aluminum lead telluride AlPbTe3 (P-31m) by rVV10 → volume 33.0 Å³ per atom
intermetallic Ca3Pt2Au (P4/mmm) by MACE-MPA-0 (machine-learned potential) → volume 22.1 Å³ per atom
intermetallic TiMoAuAl (Pmmm) by SevenNet-0 (machine-learned potential) → volume 15.8 Å³ per atom
Y2TeSeH2 (P-6m2) by DFT (PBEsol) → volume 17.3 Å³ per atom
Hg3Zn3Se4Te2 (Cm) by r²SCANh → volume 27.8 Å³ per atom
intermetallic HfAu4Ag (C2/m) by DFT (PBEsol) → volume 17.6 Å³ per atom
iron chromium sulfide (C2/m) by HSE03 → volume 13.4 Å³ per atom [observed: FeCr2S4 (Fd-3m): volume 17.85 Å³/atom (diffraction)]
yttrium orthovanadate (Cmcm) by DFT (PBEsol) → volume 14.8 Å³ per atom [observed: YVO4 (I41/amd): volume 13.28 Å³/atom (diffraction)]
Zn2GeSiP4 (I-4) by r2SCAN meta-GGA → volume 19.4 Å³ per atom
La2NBi (P4/nmm) by DFT (PBEsol) → volume 26.8 Å³ per atom
rubidium silanide (P21/m) by SCAN+rVV10 → volume 17.5 Å³ per atom
In4P3As (R-3m) by HSE12s → volume 21.1 Å³ per atom
C7Ge4Si (P3m1) by HSE06 hybrid DFT → volume 11.1 Å³ per atom
manganese vanadium oxide Mn2VO4 (C2/m) by HSE06 hybrid DFT (remark: not the ground state) → volume 12.1 Å³ per atom
La2Ni2AsP (P-6m2) by MACE-MPA-0 (machine-learned potential) → volume 20.0 Å³ per atom
D022 vanadium trialuminide, (110) biaxial strain, ε = +1% by HISS → volume 14.4 Å³ per atom